[PBEsol, Reuss's bound at 300 K] thiospinel CuIr2S4 [Fd-3m]: Reuss lower bound on the bulk modulus at T = 300 K from GGA-PBEsol = 123.6 GPa
[PBEsol, Reuss's bound at 300 K] ZrAl4C4 [P-3m1]: Reuss lower bound on the bulk modulus at T = 300 K from GGA-PBEsol = 175 GPa
[PBEsol, Reuss's bound at 300 K] Li2NiPb [F-43m]: Reuss lower bound on the bulk modulus at T = 300 K from GGA-PBEsol = 57.3 GPa
[PBEsol, Reuss's bound at 300 K] NbPS [Immm]: Reuss lower bound on the bulk modulus at T = 300 K from GGA-PBEsol = 148 GPa
[PBEsol, Reuss's bound at 300 K] Zr3B4 [Immm]: Reuss lower bound on the bulk modulus at T = 300 K from GGA-PBEsol = 196.4 GPa
[PBEsol, Reuss's bound at 300 K] PmTiSbO6 [P312]: Reuss lower bound on the bulk modulus at T = 300 K from GGA-PBEsol = 141 GPa
[PBEsol, Reuss's bound at 300 K] cubic zinc selenide: Reuss lower bound on the bulk modulus at T = 300 K from GGA-PBEsol = 63.2 GPa; vs experiment: bulk modulus 62.4 GPa
[PBEsol, Reuss's bound at 300 K] sulvanite-type Cu3TaS4 [P-43m]: Reuss lower bound on the bulk modulus at T = 300 K from GGA-PBEsol = 43 GPa
[PBEsol, Reuss's bound at 300 K] Y2Ru3Ge5 [Ibam]: Reuss lower bound on the bulk modulus at T = 300 K from GGA-PBEsol = 144.5 GPa
[PBEsol, Reuss's bound at 300 K] Sc3AlN [Pm-3m]: Reuss lower bound on the bulk modulus at T = 300 K from GGA-PBEsol = 112.2 GPa
[PBEsol, Reuss's bound at 300 K] Y3Ni3C2 [P-4m2]: Reuss lower bound on the bulk modulus at T = 300 K from GGA-PBEsol = 114.5 GPa
[PBEsol, Reuss's bound at 300 K] Zr2Ga [I4/mcm]: Reuss lower bound on the bulk modulus at T = 300 K from GGA-PBEsol = 110.9 GPa
[PBEsol, Reuss's bound at 300 K] DyRhBi [F-43m]: Reuss lower bound on the bulk modulus at T = 300 K from GGA-PBEsol = 95.9 GPa
[PBEsol, Reuss's bound at 300 K] MoP2 (molybdenum diphosphide) [C2/m]: Reuss lower bound on the bulk modulus at T = 300 K from GGA-PBEsol = 186.4 GPa; vs experiment: MoP2 (Cmc21): bulk modulus 238 GPa (equation-of-state fit to compression data)
[PBEsol, Reuss's bound at 300 K] LaRu2P2 [I4/mmm]: Reuss lower bound on the bulk modulus at T = 300 K from GGA-PBEsol = 103.9 GPa; vs experiment: bulk modulus 105 GPa (ThCr2Si2-type tetragonal (uncollapsed), single crystal, high-pressure single-crystal x-ray diffraction)
[PBEsol, Reuss's bound at 300 K] HfOsP [P-62m]: Reuss lower bound on the bulk modulus at T = 300 K from GGA-PBEsol = 247 GPa
[PBEsol, Reuss's bound at 300 K] rock-salt YAs [Fm-3m]: Reuss lower bound on the bulk modulus at T = 300 K from GGA-PBEsol = 80 GPa
[PBEsol, Reuss's bound at 300 K] TbNiAl [P-62m]: Reuss lower bound on the bulk modulus at T = 300 K from GGA-PBEsol = 95.3 GPa
[PBEsol, Reuss's bound at 300 K] fergusonite samarium niobate: Reuss lower bound on the bulk modulus at T = 300 K from GGA-PBEsol = 133.9 GPa
[PBEsol, Reuss's bound at 300 K] CaIrIn4 [Pmma]: Reuss lower bound on the bulk modulus at T = 300 K from GGA-PBEsol = 68.8 GPa
[PBEsol, Reuss's bound at 300 K] Mg3ZrHg5 [I4mm]: Reuss lower bound on the bulk modulus at T = 300 K from GGA-PBEsol = 59.9 GPa
[PBEsol, Reuss's bound at 300 K] ThFe2B6 [Immm]: Reuss lower bound on the bulk modulus at T = 300 K from GGA-PBEsol = 253.7 GPa
[PBEsol, Reuss's bound at 300 K] MnP-type rhodium monoarsenide: Reuss lower bound on the bulk modulus at T = 300 K from GGA-PBEsol = 172 GPa
[PBEsol, Reuss's bound at 300 K] Ca4MgRh6Sb6 [Im-3m]: Reuss lower bound on the bulk modulus at T = 300 K from GGA-PBEsol = 87.2 GPa